Simulation summary

compound	symmetry	case	functional	remark	result	measured
PdRuTi$_4$	P4/mmm, tetragonal	-	GGA-PBEsol	-	density of states within about 0.2 eV of the Fermi level 0.673 states/eV per atom	-
PdS$_6$Ti$_2$	P$\bar{1}$, triclinic	-	rev-vdW-DF2	-	calculated smallest direct gap 0.335 eV	-
AsIn$_4$NSb$_2$	P3m1, trigonal	-	BEEF-vdW	-	density of states within about 0.2 eV of the Fermi level 0.215 states/eV per atom	-
CaIrO$_3$	P6$_3$22, hexagonal	+0.5% equibiaxial strain in (0001)	HSE	-	density of states within about 0.2 eV of the Fermi level 0.385 states/eV per atom; energy relative to the unstrained cell 0.432 meV/atom; mean in-plane stress, positive in tension 0.999 GPa	-
Hf$_2$NbS$_5$Te	Cm, monoclinic	-1.5% strain applied along the [100] axis	rev-vdW-DF2	-	density of states within about 0.2 eV of the Fermi level 0.386 states/eV per atom; energy relative to the unstrained cell 2.001 meV/atom; uniaxial stress, positive in tension -1.850 GPa	-
CSn	P3m1, trigonal	-	r2SCAN+D3(BJ)	-	volume 15.9 Å³ per atom	-
CuHg$_7$	I4/mmm, tetragonal	-	HSE	-	formation energy 0.11 eV per atom	-
AuFe$_2$NW	P4/mmm, tetragonal	-	LAK	not the ground state	net magnetic moment 1.06 μB per atom	-
BaCuLa$_2$	R$\bar{3}$m, rhombohedral	-	PET-OMat-S (machine-learned potential)	doubtful: it relaxed to a cell whose proportions differ from the given one's by over 8%	volume 38.9 Å³ per atom	-
Ta2B	I4/mcm	+4.5% biaxial strain in the (001) plane, other dimensions held	LDA	-	density of states within about 0.2 eV of the Fermi level 0.517 states/eV per atom; energy relative to the unstrained cell 97.48 meV/atom; mean in-plane stress, positive in tension 23.80 GPa	-
Cu$_3$Fe$_2$Ge	P6$_3$/mmc, hexagonal	-	WC	-	volume 12.3 Å³ per atom	-
IrSiZr	Pnma, orthorhombic	-	vdW-DF2	-	formation energy -0.91 eV per atom	-
baddeleyite-type O$_2$Ti	P2$_1$/c, monoclinic	-	PET-OMat-S (machine-learned potential)	-	volume 10.0 Å³ per atom	volume 8.68 Å³/atom (diffraction)
S$_2$Se$_4$TaTe$_2$V$_3$	P3m1, trigonal	using the W$_3$TaS$_2$Se$_4$Te$_2$ cell parameters	rev-vdW-DF2	-	net magnetic moment 0.20 μB per atom	-
InNZr$_3$	Pm$\bar{3}$m, cubic	-3% strain applied along the [001] axis	HSE	-	calculated band gap 0.00 eV	-
GeSeTe	-	two-dimensional (2D) nanosheet, using the PtSeTe cell parameters	r2SCAN+rVV10	doubtful: a control may not isolate what it is meant to, or may not be quite as described	work function 5.39 eV	-
MnSnSe4	P2/m	spins 90° spiral	HSE	doubtful	energy relative to the parallel start 61.63 meV per Mn atom	-
Cu3Au-type MnPt$_3$	-	-	GGA-PBEsol	-	volume 14.5 Å³ per atom	volume 14.83 Å³/atom (diffraction)
CdO$_6$Si$_2$Sn	R$\bar{3}$, rhombohedral	using the MgSnSi$_2$O$_6$ cell parameters	EV93	-	calculated band gap 1.45 eV	-
Bi$_2$NiV$_6$	P$\bar{6}$2m, hexagonal	using the Ti$_6$NiBi$_2$ cell parameters	LDA	-	net magnetic moment 0.00 μB per atom	-
BiPtS	P2$_1$3, cubic	-	HSE	-	bulk modulus 108 GPa	-
Cd$_2$Pb$_8$S$_5$SeTe$_4$	Cm, monoclinic	-	HSE	-	calculated smallest direct gap 0.992 eV	-
MoO$_2$PSr	P4/mmm, tetragonal	4 GPa	PBEsol+DMFT	-	largest lasting moment of a d shell in the paramagnet 0.189 μB; largest instantaneous moment of a d shell 1.715 μB; mass enhancement of the quasiparticles 1.144	-
phenanthrene (C$_{14}$H$_{10}$)	-	-	HSE06+D3(BJ)	-	calculated band gap 3.65 eV	-